First-principles data

Q: What does r2SCANh give for ordered MgS$_{0.25}$Se$_{0.75}$ [Pmm2]?
A: The calculated E$_{gap}$ is 3.86 eV.

Task: estimate the DFT-HSE06 result for HfReSe$_{3}$Te [Pm].
Answer: electronic DOS in a window of about ±0.4 eV centered on the Fermi energy 0.382 states/eV per atom

Q: What does DFT-PBEsol give for Hg$_{2}$Mg$_{3}$Se$_{3}$Te$_{2}$ [Cm]?
A: The cell volume per atom is 29.7 A^3/atom.

Task: estimate the DFT-PBEsol result for UCoP$_{2}$ [I4/mmm].
Answer: elastic stiffness constant C$_{13}$ 127.3 GPa, elastic stiffness constant C$_{33}$ 159.8 GPa, elastic stiffness constant C$_{44}$ 130.2 GPa, largest on-site spin moment 0.778 μB, Poisson's ratio from the Hill-averaged bulk and shear moduli 0.277 and polycrystalline longitudinal sound velocity 5.007 km/s

Task: estimate the DFT-PBEsol result for NiPt$_{2}$AgAl$_{4}$ [Pmmm].
Answer: formation energy -0.64 eV per atom

Q: What does DFT-PBEsol give for an isolated sheet of BiSb$_{3}$SeTe$_{5}$ (+4% in-plane uniaxial strain perpendicular to the shortest lattice vector) (remark: doubtful)?
A: The ionization energy is 4.98 eV.

Q: What does r2SCAN+D3(BJ)-ATM give for C$_{5}$H$_{4}$N$_{2}$O$_{3}$S$_{2}$ [P-1] (under 1 GPa)?
A: The cell volume per atom is 10.4 A^3/atom.
In experiments on C5H4N2O3S2 (P-1) at ambient pressure, the volume is 11.38 Å³/atom (293 K, diffraction).

Q: What does r2SCAN+D3(BJ) give for CH$_{6}$F$_{6}$N$_{3}$Sb [R-3m]?
A: The formation energy is -1.35 eV per atom.

Task: estimate the DFT-HSE06 result for LiYbTe2 [P4/mmm].
Answer: ρ$_{calc}$ 6.620 g cm⁻³ and mean nearest-neighbour (NN) spacing 2.943 Å

Task: estimate the MS2 result for Ta$_{3}$WC$_{4}$ [Pm-3m].
Answer: formation energy -0.34 eV per atom

Task: estimate the DFT-HSE06 result for Co$_{2}$B [I4/mcm].
Answer: elastic stiffness constant C$_{13}$ 194.6 GPa, elastic stiffness constant C$_{33}$ 358.5 GPa, elastic stiffness constant C$_{44}$ 135.7 GPa, largest on-site spin moment 1.664 μB, Poisson's ratio from the Hill-averaged bulk and shear moduli 0.292 and polycrystalline longitudinal sound velocity 7.271 km/s
In the lab, it shows an ordered moment of 0.764 μB (for Co, saturation magnetization).

Q: What does DFT-r2SCAN give for Pb$_{5}$Mg$_{2}$Se$_{2}$Te$_{5}$ [R3m] (+1.5% (0001) biaxial strain)?
A: The cell volume per atom is 31.3 A^3/atom.